Calculations on Ni₃Pt (Cmmm) (+3% shear, axes [010] and [100]) with PBE yield a magnetization M of 0.6 μ_B/atom. When unstrained Ni0.75Pt0.25 (alloy) is measured, the saturation moment per atom is 0.44 μB. With PET-OMat-S (machine-learned potential), we obtain for Cu₂NiZn (P4/mmm) a lowest zone-centre optic mode frequency (negative when imaginary) of 158.6 cm-1. With PBE+D3(BJ), we obtain for IrPtS₂Te₂ (Cm) (biaxially strained by +1.5% in the (001) plane) a maximum first-shell bond length around tellurium of 2.639 Å and a lattice strain perpendicular to the (001) planes of -1.375 %. Calculations on Mo₂NbTa (Imm2) with PET-OMat-S (machine-learned potential) yield an incompressibility of 218 GPa. With r2SCAN, we obtain for MgO₄Zn₃ (Cm) an electron effective mass of 0.24 m_e. Calculations on VPdNi (Imm2) with PBE yield an E_f of -0.2 eV per atom. Calculations on Ru₃TaTi₂ (Cmmm) with PET-OMAD-S (machine-learned potential) yield a lowest zone-centre optic mode frequency (negative when imaginary) of 91.23 cm-1. Calculations on Fe₂Th (Fd-3m) (under 9 GPa) with r2SCAN yield an a of 7.282 Å, a crystal density of 11.83 g cm⁻³, a nearest-neighbor distance averaged over all atoms of 2.723 Å, a shortest Fe–X distance (X in the first shell) of 2.575 Å, a maximum first-shell bond length around iron of 2.575 Å and a relative change in volume ΔV/V_0 of -7.716 %. Calculations on CdSe₂Zn (P-4m2) with GW (G₀W₀@PBE) yield a computed minimum vertical band gap of 1.580 eV. When CdSe2Zn (alloy, F-43m) is measured, the band gap is 2.1 eV (experimental value quoted from Adachi's 2009 compilation). Calculations on Ba3ZrTi2O9 (Pmm2) with PBEsol yield an electron effective mass of 0.71 m_e. With r2SCAN, we obtain for Co₂NiPtSi₄ (Pm) (uniaxial strain ε = -2.4% along [010]) an a of 5.203 Å, a unit-cell parameter b of 3.256 Å, a lattice parameter c of 5.869 Å, a crystal density of 8.084 g cm⁻³, a nearest-neighbor distance averaged over all atoms of 2.278 Å and a shortest Ni–X distance (X in the first shell) of 2.327 Å. With PBE, we obtain for CuGaO2 (Cmc21) (-1.5% biaxial strain in the (001) plane) a density of electronic states g(E) within roughly 0.2 eV on either side of the Fermi level of 0.394 states/eV per atom. With PBEsol, we obtain for normal spinel O₄SnZn₂ a crystal density of 6.474 g cm⁻³, a nearest-neighbor distance averaged over all atoms of 2.012 Å, an a of 8.632 Å and a ⟨d_NN⟩ (Zn site, 6-fold coordination) of 2.097 Å. As measured, O4SnZn2 (Fd-3m) has a density of 6.393 g/cm³ (spinel, X-ray density) and a = 8.65 Å (H1_1 (spinel type), diffraction). With PBE+U, we obtain for Ba2CaV2O8 (R-3m) a magnetization M of 0.0 μ_B/atom. Calculations on Si (Pm-3m) with LDA yield a density of electronic states g(E) within roughly 0.2 eV on either side of the Fermi level of 0.416 states/eV per atom, a mean Fermi velocity ⟨v_F⟩ of 13.55 10⁵ m/s, a Hill-averaged shear modulus G_H of 30.26 GPa, an aggregate Young's modulus Y (VRH) of 83.10 GPa, an elastic stiffness coefficient c11 of 207.6 GPa and an elastic stiffness coefficient c12 of 59.65 GPa. In experiments on Si (Fd-3m), the Young's modulus is 160 GPa (roughly). In experiments on Si (phase not stated), the shear modulus is 66.5 GPa (isotropic average). With HSE06@PBE, we obtain for a freestanding sheet of GeP (biaxial strain ε_∥ = +2.4%) an IP of 6.0 eV.